DFT results

r²SCAN, on the structure from r²SCAN, of the electrons alone, at long wavelengths run on K2TiAs2O6 (R-3m) finished: n_r2SCAN = 2.005, birefringence Δn (r2SCAN) = 0.437
r²SCAN, on the structure from r²SCAN, of the electrons alone, at long wavelengths run on ordered In0.5Al0.5F2 (#140) finished: n_r2SCAN = 1.786, birefringence Δn (r2SCAN) = 0.225
r²SCAN, on the structure from HSE06, of the electrons alone, at long wavelengths run on Al2O2(O2) (#12) finished: n_r2SCAN = 1.703, birefringence Δn (r2SCAN) = 0.178
r²SCAN, on the structure from r²SCAN+rVV10, of the electrons alone, at long wavelengths run on Na2LiAlF6 (#142) finished: n_r2SCAN = 1.348, birefringence Δn (r2SCAN) = 0.000
r²SCAN, on the structure from HSE06+D3, of the electrons alone, at long wavelengths run on SbAsO3 (#61) finished: n_r2SCAN = 2.068, birefringence Δn (r2SCAN) = 0.208
r²SCAN, on the structure from r²SCAN+rVV10, of the electrons alone, at long wavelengths run on BeAs2 (I4122) finished: n_r2SCAN = 3.910, birefringence Δn (r2SCAN) = 0.280
r²SCAN, on the structure from HSE06, of the electrons alone, at long wavelengths run on magnesite (magnesium carbonate) (#167) finished: n_r2SCAN = 1.627, birefringence Δn (r2SCAN) = 0.173; vs expt.: refractive index = 1.65 (magnesite, at 589 nm, mean of the principal indices), size of the birefringence = 0.191 (magnesite, at 589 nm)
r²SCAN, on the structure from r²SCAN+rVV10, of the electrons alone, at long wavelengths run on cadmium diarsenide (#98) finished: n_r2SCAN = 3.530, birefringence Δn (r2SCAN) = 0.322; vs expt.: size of the birefringence = 0.36 (at 1300 nm, optically positive, infrared dispersion of the refractive indices)
r²SCAN, on the structure from HSE06, of the electrons alone, at long wavelengths run on MoAs2Te2 (#156) finished: n_r2SCAN = 3.299, birefringence Δn (r2SCAN) = 1.643
r²SCAN, on the structure from B3LYP, of the electrons alone, at long wavelengths run on KLiO (P63/mmc) finished: n_r2SCAN = 1.705, birefringence Δn (r2SCAN) = 0.154
r²SCAN, on the structure from HSE06, of the electrons alone, at long wavelengths run on inverse perovskite lithium barium fluoride finished: n_r2SCAN = 1.579, birefringence Δn (r2SCAN) = 0.000; vs expt.: refractive index = 1.544 (at 632.8 nm)
r²SCAN, on the structure from HSE06, of the electrons alone, at long wavelengths run on Mg15H22F8 (C2/m) finished: n_r2SCAN = 1.479, birefringence Δn (r2SCAN) = 0.206